- tetragonal LaCu$_2$Ga$_2$ (space group P4/nmm, No. 129), lattice fixed to that of SrCu$_2$Ga$_2$: r²SCAN DOS within ~0.2 eV of E$_F$ 0.571 states/eV per atom
- monoclinic ordered Hf$_{0.5}$Ti$_{0.5}$Te$_2$ (space group P2/m, No. 10): GAM DOS within ~0.2 eV of E$_F$ 0.410 states/eV per atom
- monoclinic Hf$_3$Ta$_2$Co$_2$ (space group C2/m, No. 12): SOGGA11 DOS within ~0.2 eV of E$_F$ 0.811 states/eV per atom
- Pb2RuTaO6 (space group P4/mmm): optB88-vdW DOS within ~0.2 eV of E$_F$ 0.288 states/eV per atom, electron spin polarization in an energy window around E$_F$ -51.58 %, maximum spin magnetic moment on a single atom 0.747 μ_B
- orthorhombic Hf$_2$Pt$_3$Cu$_3$ (space group Pmmm, No. 47), under 3 GPa pressure: GGA-PBEsol DOS within ~0.2 eV of E$_F$ 0.703 states/eV per atom
- tetragonal Pb$_2$TaO$_4$ (space group I4/mmm, No. 139): TM DOS within ~0.2 eV of E$_F$ 0.386 states/eV per atom
- orthorhombic CuPtNi$_2$Al$_2$ (space group Amm2, No. 38), uniaxial [001] strain of -1.6%: r²SCAN DOS within ~0.2 eV of E$_F$ 0.405 states/eV per atom, energy relative to the unstrained structure 1.237 meV atom⁻¹, applied uniaxial stress (σ > 0 for tension) -2.044 GPa
- orthorhombic ordered Hf$_{0.5}$ZrTi$_{0.5}$N (space group Amm2, No. 38): mBEEF DOS within ~0.2 eV of E$_F$ 0.472 states/eV per atom
- trigonal MoCo$_3$Si$_5$ (space group P3m1, No. 156): AM05 DOS within ~0.2 eV of E$_F$ 0.226 states/eV per atom
- B2 TiAu (space group Pm-3m, No. 221): DFT-LDA DOS within ~0.2 eV of E$_F$ 1.689 states/eV per atom, mean Fermi velocity ⟨v$_F$⟩ 2.744 10⁵ m/s, maximum spin magnetic moment on a single atom 0.000 μ_B; vs observed: TiAu (orthorhombic Pmma): ordered moment 0.15 μB (for Ti, neutron diffraction)
- rhombohedral Sb$_3$Se$_4$ (space group R-3m, No. 166): r²SCAN+D3(BJ) DOS within ~0.2 eV of E$_F$ 0.406 states/eV per atom
- tetragonal CrRh$_4$NiGa$_2$ (space group P4/mmm, No. 123): optB86b-vdW DOS within ~0.2 eV of E$_F$ 0.998 states/eV per atom, electron spin polarization in an energy window around E$_F$ -22.37 %, maximum spin magnetic moment on a single atom 2.329 μ_B
- tetragonal VNi$_2$Al (space group P4/mmm, No. 123), biaxially strained by -1% in the (001) plane: HISS DOS within ~0.2 eV of E$_F$ 0.539 states/eV per atom, mean Fermi velocity ⟨v$_F$⟩ 4.208 10⁵ m/s, energy relative to the unstrained structure 1.033 meV atom⁻¹, average in-plane stress (tensile positive) -0.061 GPa
- orthorhombic WAlO$_4$ (space group Cmmm, No. 65): SCAN DOS within ~0.2 eV of E$_F$ 0.145 states/eV per atom
- tetragonal Cs$_2$MoBr$_5$I (space group I4mm, No. 107), biaxially strained by -0.75% in the (001) plane: GGA-PBEsol DOS within ~0.2 eV of E$_F$ 0.644 states/eV per atom, electron spin polarization in an energy window around E$_F$ 100 %, maximum spin magnetic moment on a single atom 1.644 μ_B, energy relative to the unstrained structure 0.209 meV atom⁻¹, average in-plane stress (tensile positive) -0.118 GPa
- cubic MgScIr$_4$ (space group F-43m, No. 216), lattice fixed to that of MgYIr$_4$: r²SCAN DOS within ~0.2 eV of E$_F$ 0.887 states/eV per atom, G$_{VRH}$ 48.83 GPa, E$_{Hill}$ 134.7 GPa, c$_{11}$ 209.5 GPa, c$_{12}$ 175.2 GPa, c$_{44}$ 95.05 GPa
- hexagonal Mo$_2$Ga$_2$C (space group P6$_3$/mmc, No. 194), uniaxial [0001] strain of -1.6%: r²SCAN DOS within ~0.2 eV of E$_F$ 0.402 states/eV per atom, energy relative to the unstrained structure 3.431 meV atom⁻¹, applied uniaxial stress (σ > 0 for tension) -5.058 GPa
- monoclinic ordered CrTa$_{0.5}$Nb$_{0.5}$C$_2$ (space group P2/m, No. 10): r²SCAN+rVV10 DOS within ~0.2 eV of E$_F$ 0.371 states/eV per atom, electron spin polarization in an energy window around E$_F$ 30.68 %, maximum spin magnetic moment on a single atom 2.247 μ_B
- Fe3Co3Pd2 (space group P4mm), at 6 GPa: GGA-PBEsol DOS within ~0.2 eV of E$_F$ 0.686 states/eV per atom, electron spin polarization in an energy window around E$_F$ -54.63 %, maximum spin magnetic moment on a single atom 2.815 μ_B
- tetragonal Ta$_5$Cr$_4$ (space group I4/mmm, No. 139): GGA-PBEsol DOS within ~0.2 eV of E$_F$ 0.913 states/eV per atom
- Zr3Co2Cu3 (space group P-62m): r²SCAN DOS within ~0.2 eV of E$_F$ 0.874 states/eV per atom
- MoCrIr6 (space group P4/mmm): DFT-LDA DOS within ~0.2 eV of E$_F$ 0.669 states/eV per atom, electron spin polarization in an energy window around E$_F$ 40.94 %, maximum spin magnetic moment on a single atom 1.959 μ_B
- AlB2-type HfB2 (space group P6/mmm), +1% uniaxial strain along [1-100]: r²SCAN DOS within ~0.2 eV of E$_F$ 0.101 states/eV per atom, energy relative to the unstrained structure 1.800 meV atom⁻¹, applied uniaxial stress (σ > 0 for tension) 5.822 GPa
- CaAg6Ge2 (space group P4/mmm), +2% biaxial strain in the (001) plane, other dimensions held: DFT-LDA DOS within ~0.2 eV of E$_F$ 0.296 states/eV per atom